According to DFT-PBEsol, γ-Si3N4 (Fd-3m) (at 3 GPa) has a computed Eg^dir of 3.346 eV. Measurements on Si3N4 (cubic spinel, Fd-3m) at ambient pressure find a band gap of 4.8 eV (powder, soft X-ray absorption and emission spectroscopy).

At the GFN1-xTB (tight binding) level, TiO2(B) (C2/m) (+2.4% biaxial strain in the (001) plane, other dimensions held) (remark: doubtful) shows a harmonic mean of the directional hole effective masses of 3.915 mₑ. In the lab, unstrained TiO2 (anatase, I41/amd) shows a hole mass of 0.8 m_e (298 K).

According to DFT (LDA), LiO (P4_2/mmc) has a heat of formation of -1.4 eV/atom. Experimentally, Li2O2 (P63/mmc) has a formation enthalpy of -634.3 kJ/mol (298.15 K).

At the DFT-PBEsol level, CaCN2 (R-3m) (+1% (0001) biaxial strain) shows an atomic volume of 15 Å^3/atom. In experiments on unstrained CaCN2 (R-3m), the volume is 14.54 Å³/atom (diffraction).

At the DFT-PBE level, B2 MnHg (remark: not the ground state) shows a mean density of states in a window of roughly ±0.2 eV centred on EF of 0.789 states/eV per atom, an average band velocity magnitude at EF of 4.429 10⁵ m/s, a spin polarization P close to the Fermi level of -59.83 % and a highest spin moment of any atom of 3.736 μB. In experiments on it, the ordered moment is 3.9 μB (for Mn, neutron diffraction).

According to PBE+U, Rb3FeF5 (P4/mbm) has a unit-cell edge length a of 7.560 Å and a cell length c of 6.613 Å.

At the DFT-PBEsol level, PtGe (F-43m) shows an atomic volume of 22 Å^3/atom. When PtGe (Pnma) is measured, the volume is 16.14 Å³/atom (diffraction).

At the DFT-PBEsol level, ordered Ta0.5Nb0.5Pt3 (P4/mmm) shows a mean density of states in a window of roughly ±0.2 eV centred on EF of 1.293 states/eV per atom.